{"compound": "tetragonal ordered Hf0.5Zr0.5O2", "space_group": "P-4m2", "system": "uniaxial strain ∥ [001]: -1.5%, transverse dimensions constant", "method": "GGA-PBE", "remark": "without LO-TO splitting", "highest-frequency Γ mode without LO–TO splitting [cm^-1]": 648}
{"compound": "orthorhombic Ba3LaSi8", "space_group": "Cmmm", "system": "in the Ba3SrSi8 lattice", "method": "GGA-PBEsol", "computed energy gap [eV]": 0.0}
{"compound": "monoclinic ordered ReMoS1.5Te2.5", "space_group": "Pm", "method": "LDA", "remark": "doubtful: it includes the strain energy of another functional's geometry", "formation enthalpy [eV/atom]": -0.4}
{"compound": "cubic MnFeCoGa", "space_group": "F-43m", "method": "r²SCAN", "magnetic moment [μB per atom]": 1.5, "measured": "saturation moment per atom 0.8025 μB (5 K, SQUID magnetometry)"}